Y3AsO6 (R-3) by GGA-PBEsol -> Hill-averaged shear modulus GH 58.29 GPa, modulus of elasticity (Hill average) 154.6 GPa, elastic tensor component C11 242.4 GPa, elastic tensor component C12 96.54 GPa, elastic tensor component C13 116.8 GPa
Sc2MnCuIn4 (Amm2, No. 38) by v2-sregTM -> N(E) within ~0.2 eV of EF 0.650 states/eV per atom, spin polarization around the Fermi energy -44.71 %, largest single-site spin moment (m_max) 3.017 μB
CoAu2In2 (P3m1, No. 156) by HSE (remark: doubtful; without LO-TO splitting) -> highest optical phonon frequency at Γ 185 cm^-1
AlNbO4 (P21212), +0.5% biaxial strain in the (100) plane by GGA-PBEsol -> first-shell Al bond distance (max.) 1.993 angstrom, (100) out-of-plane strain -0.524 %
CrCo2B4 (Immm, No. 71) by HSE -> mean atomic volume 7 A^3/atom
Nb4Au (Fmmm, No. 69), under uniaxial strain of +2.4% in the [001] direction by r²SCAN -> mean atomic volume 18 A^3/atom
C3H9ClPb (P21/m), at 4 GPa by HISS+SOC -> conduction-band effective mass 0.75 mₑ
SiO2 (Ia-3d), +1.5% biaxial strain in the (111) plane, other dimensions held by r²SCAN -> energy difference ΔE with respect to the unstrained lattice 5.252 meV/atom, avg. in-plane stress (+ = tension) 3.219 GPa
TaCoNi2 (I4/mmm, No. 139) by EAM (force field) -> mean atomic volume 12 A^3/atom
LiAgGe2 (P-6m2, No. 187) by HSE12 -> theoretical band gap Eg 0.5 eV
Sr2Pd3Ag4 (Fmmm, No. 69) by GGA-PBEsol -> minimum optical phonon frequency ω_min at the Γ point (imaginary modes negative) 34.45 cm^-1
SeO2 (selenium(IV) oxide) (P42/mnm, No. 136) by rev-vdW-DF2 -> mean atomic volume 12 A^3/atom [experiment: SeO2 (P42/mbc): volume = 14.75 Å³/atom (286 K, diffraction)]